DFT results

[TPSS] L10 NiFe (P4/mmm, #123), +1.5% uniaxial strain along [100] (remark: doubtful): average Fermi velocity = 4.698 10⁵ m/s
[r2SCAN+D3(BJ)] AuCOBr (Pmmn, #59): minimum optical phonon frequency ω_min at the Γ point (imaginary modes negative) = 19.05 cm^-1
[GFN1-xTB (tight binding)] InAl2PAs2 (I-4m2, #119), -1% uniaxial strain along [110]: E_strained − E_unstrained = 0.336 meV atom⁻¹, stress along the uniaxial loading direction (positive for tension) = -0.450 GPa
[TM] CaSc2In3 (P4/mmm, #123): computed Eg = 0.00 eV
[GGA-PBEsol] BaAgAl2Si (Imm2, #44): mean atomic volume = 21.6 Å3/atom
[TPSS] Ge4RuP4 (P1, #1): hole conductivity effective mass (directional harmonic mean) = 1.159 m₀
[r²SCAN] TiMoAl2 (Imm2, #44): computed Eg = 0.00 eV
[RPA@r2SCAN] MgCuO2 (Cmme): formation energy per atom = -1.82 eV per atom
[GGA-PBEsol] Cu3WAs2 (P-4m2) (remark: without LO-TO splitting): highest optical phonon frequency at Γ = 253 cm^-1
[AM05] antiperovskite Lu3AlC: minimum optical phonon frequency ω_min at the Γ point (imaginary modes negative) = 80.63 cm^-1
[GGA-PBEsol] MgPt2Cd (I4/mmm): Debye temperature from elastic constants = 284.3 K
[GGA-PBEsol] InSb-IV (Cmcm), -1.2% uniaxial strain along [100]: longest In bond length in the first coordination shell = 3.502 Å, mean transverse normal strain = 0.154 %
[MACE-MPA-0 (machine-learned potential)] MgAu2Al (P4/mmm, #123): G_VRH = 25.87 GPa, VRH-averaged elastic modulus E = 71.21 GPa, C11 = 141.3 GPa, C12 = 56.22 GPa, C13 = 88.81 GPa, C33 = 115.7 GPa
[PET-OMat-S (machine-learned potential)] CdHg4Se5 (Imm2): G_VRH = 14.44 GPa, VRH-averaged elastic modulus E = 38.78 GPa, νH = 0.343, polycrystalline P-wave velocity = 2.917 km/s, transverse elastic wave velocity in the polycrystal = 1.426 km/s, Debye temperature from elastic constants = 152.4 K
[HSE] Mg4ZnSe5 (R3m, #160): computed smallest direct gap = 3.016 eV
[HSE] ScNbO4 (C2/m), +2.4% biaxial strain in the (001) plane: lattice parameter a = 13.16 Å, length of lattice vector b = 3.983 Å, c = 6.752 Å, density ρ = 3.971 g/cm^3, mean nearest-neighbour (NN) spacing = 1.938 Å, min. Nb–1NN distance = 1.790 Å
[GGA-PBEsol] A15 Nb3Rh, +1.5% biaxial strain in the (001) plane, other dimensions held: minimum optical phonon frequency ω_min at the Γ point (imaginary modes negative) = 100.8 cm^-1
[GGA-PBEsol] BaYCuSe3 (Cmcm, #63), -3% biaxial strain in the (001) plane, other dimensions held (remark: doubtful): ε∞ (isotropic average) = 8.335, directionally averaged long-wavelength refractive index = 2.887
[WC] MgRhCu2 (P4/mmm, #123): formation energy per atom = -0.18 eV per atom
[SG4] SrSn2Ge2 (P-3m1): computed Eg = 0.00 eV
[PET-MAD-S 1.6 (machine-learned potential)] La2S3 (C2/m): mean atomic volume = 31.3 Å3/atom [experiment: La2S3 (Pnma): volume = 25.78 Å³/atom (diffraction)]
[SevenNet-0 (machine-learned potential)] Si4GeSn3 (Cmm2): mean atomic volume = 25.9 Å3/atom
[DSH] Sr2TaNbO7 (Cm): computed Eg = 7.82 eV
[TASK] Al2PSb (R3m, #160), +1.2% biaxial strain in the (0001) plane: computed Eg = 1.50 eV